Computed values

ErCo4In6 [I-42m]
functional: DFT-PBE
E_f: -0.1 eV/atom

WGdC₄ [Pbam]
functional: PBE+U
net magnetization: 1.2 μB per atom

LiFe2ZnAs2 [P4mm], -1% uniaxial strain along [001]
functional: MACE-MPA-0 (machine-learned potential)
energy difference ΔE with respect to the unstrained lattice: 0.522 meV atom⁻¹
σ (uniaxial, tension positive): -1.170 GPa

BaCsI₃ [Pnma], fixed CsPbI₃ cell
functional: DFT-PBEsol
calculated lowest direct band-gap energy E_dir: 3.029 eV

PdLu₄Ge₈ [Pmm2], at 5 gigapascals
functional: DFT-r2SCAN
density of states within about 0.4 eV of the Fermi energy: 0.305 states/eV per atom

B2 RuSc [Pm3̄m], +1% (111) biaxial strain
functional: DFT-PBEsol
remark: without LO-TO splitting
highest Γ-point phonon frequency: 223 1/cm

In₂LaSiGe [I4mm]
functional: DFT-r2SCAN
calculated energy band gap: 0.0 eV

GeSi₁₁ [P3m1]
functional: DFT-PBEsol
E_f: 0.0 eV/atom

Ga₄As₃P [P4̄3m]
functional: DFT-HSE06
calculated lowest direct band-gap energy E_dir: 1.431 eV
measured: Ga4As3P (alloy, F-43m): band gap = 1.72 eV (film, photoluminescence)

In₃SbAs₂ [P3m1]
functional: DFT-PBE
average nearest-neighbour interatomic distance: 2.700 Å
unit cell dimension a: 4.469 Å
lattice constant c: 10.96 Å
In-site bond length averaged over the 4 nearest neighbours: 2.739 Å

cubic perovskite potassium tin iodide [Pm3̄m]
functional: DFT-PBEsol
remark: doubtful: the gap is so narrow that the bands may be crossed or inverted
calculated energy band gap: 0.1 eV

Al₂NP [P4̄m2], Pm atomic arrangement with 67% mixed pairs
functional: MACE-MPA-0 (machine-learned potential)
V/N: 15 Å3/atom

Al₂CuNi [P4/mmm], ε_biax = +2% in the (001) plane, all other strains zero
functional: DFT-PBE
density of states within about 0.2 eV of the Fermi energy: 0.255 states/eV per atom
energy difference ΔE with respect to the unstrained lattice: 8.991 meV atom⁻¹
⟨σ∥⟩ (tension positive): 5.425 GPa

Al₂Cu₃Ag₃ [R3̄m], -3.6% (0001) biaxial strain
functional: MACE-MPA-0 (machine-learned potential)
energy difference ΔE with respect to the unstrained lattice: 27.11 meV atom⁻¹
⟨σ∥⟩ (tension positive): -8.383 GPa

GeSiS₂Se₂ [C2], -0.5% uniaxial strain parallel to [001]
functional: mBJ
conduction-band effective mass: 0.54 m₀

Ge2CO2 [I-4m2], +0.5% biaxial strain in the (001) plane
functional: PBE+D3(BJ)
ε(0): 9

Cu2O [Pn-3m], -1.2% biaxial strain in the (110) plane
functional: DFT-PBEsol
density: 6.284 g/cm3
average nearest-neighbour interatomic distance: 1.832 Å
minimum first-shell distance around O: 1.831 Å
distance from O to its farthest first-shell neighbor: 1.833 Å
lattice strain perpendicular to the (110) planes: 2.208 %
measured: unstrained Cu2O (cubic, Pn-3m): density = 6 g/cm³ (298 K)

NbTaN [P3m1]
functional: DFT-PBEsol
V/N: 13 Å3/atom

CuAu-ordered AlGaN₂, -1.5% (110) biaxial strain
functional: DFT-PBEsol
ε(0): 9

Al₄TeSSe₂, two-dimensional crystal
functional: HSE06@PBE
remark: doubtful
CBM depth below vacuum: 3.7 eV

Sn₃FeSc₂Mg [Pnma]
functional: DFT-PBE
highest spin moment of any atom: 1.930 Bohr magnetons

Cu₂NiCo [R3̄m]
functional: EAM (force field)
isotropic shear modulus μ (Hill approximation): 68.00 GPa
Hill Young's modulus EH: 175.8 GPa
C11: 260.1 GPa
C12: 97.99 GPa
C13: 72.32 GPa
C33: 268.7 GPa

Pb₇Co₂Er [I4/mmm]
functional: DFT-PBE
V/N: 26 Å3/atom

gamma-molybdenum monocarbide, at 9 gigapascals
functional: DFT-PBE
V/N: 10 Å3/atom